{"compound": "NiAs-type magnesium selenide", "method": "DFT (r2SCAN)", "remark": "without LO-TO splitting", "highest optical phonon frequency at Γ [cm^-1]": 374}
{"compound": "Ta-Mn-Fe-Sn compound TaMnFeSn", "space_group": "F-43m", "method": "DFT (PBEsol)", "volume per atom [Å3/atom]": 14.0}
{"compound": "BaIrGe2", "space_group": "R-3m", "method": "hybrid DFT (HSE06)", "E_f [eV per atom]": -0.58}
{"compound": "MnZnGa", "space_group": "P4/nmm", "method": "PBEsol+DMFT", "largest long-lived d-shell local moment in the paramagnetic state [μ_B]": 2.838, "largest instantaneous d-shell moment m_inst [μ_B]": 3.165}
{"compound": "BaZnGa2Al", "space_group": "I-4m2", "system": "+2% uniaxial strain along [001], other dimensions held", "method": "hybrid DFT (HSE06)", "density of states N(E) averaged over approximately EF ± 0.2 eV [states/eV per atom]": 0.267, "E(ε) − E(0) [meV per atom]": 2.509, "axial stress under uniaxial loading (tensile positive) [GPa]": 1.732}
{"compound": "In2Ga2S3Se", "space_group": "Cm", "method": "rVV10", "directional harmonic mean hole mass ⟨1/mh*⟩⁻¹ [mₑ]": 0.188, "isotropic shear modulus μ (Hill approximation) [GPa]": 16.33, "VRH Young's modulus [GPa]": 41.73, "VRH Poisson's ratio": 0.278}
{"compound": "Zn3V2O8 (zinc orthovanadate)", "space_group": "P-1", "system": "under 5 GPa pressure", "method": "OFR2", "calculated electronic band gap [eV]": 2.42, "lab value": "Zn3V2O8 (Cmce) at ambient pressure: band gap 2.96 eV (powder, UV-vis absorption edge with integrating sphere)"}
{"compound": "CuCd", "space_group": "Pnma", "system": "on the lattice of PdCd", "method": "rev-vdW-DF2", "density of states N(E) averaged over approximately EF ± 0.2 eV [states/eV per atom]": 0.317}
{"compound": "Sr2MnZnO2S2", "space_group": "Cm", "method": "HLE17", "magnetic moment per atom [Bohr magnetons per atom]": 0.00}
{"compound": "Ta-Nb-Mo compound TaNb2Mo3", "space_group": "Amm2", "method": "PET-MAD-S 1.6 (machine-learned potential)", "E_f [eV per atom]": -0.07}
{"compound": "ordered WSi0.75Ge1.25", "space_group": "Imm2", "system": "under 5 GPa pressure", "method": "hybrid DFT (HSE06)", "calculated electronic band gap [eV]": 0.00}
{"compound": "Sc-La-Ni compound ScLaNi4", "space_group": "F-43m", "method": "DFT (PBEsol)", "electrical resistivity at 300 K [μΩ cm]": 37.4}
{"compound": "Ni-Al compound NiAl2", "space_group": "P21/m", "method": "DFT (r2SCAN)", "volume per atom [Å3/atom]": 13.3}
{"compound": "HfZrNb2V4Ge4", "space_group": "I4mm", "method": "DFT (PBEsol)", "volume per atom [Å3/atom]": 15.6}
{"compound": "Cs2HgPo2", "space_group": "C2/m", "system": "+1.5% uniaxial strain along [001], other dimensions held", "method": "B1WC", "calculated electronic band gap [eV]": 1.58}
{"compound": "Ni-Cu-Sn compound NiCu2Sn2", "space_group": "P-6m2", "method": "hybrid DFT (HSE06)", "lowest Γ-point phonon frequency excluding acoustic modes (imaginary reported as negative) [cm^-1]": 86.13}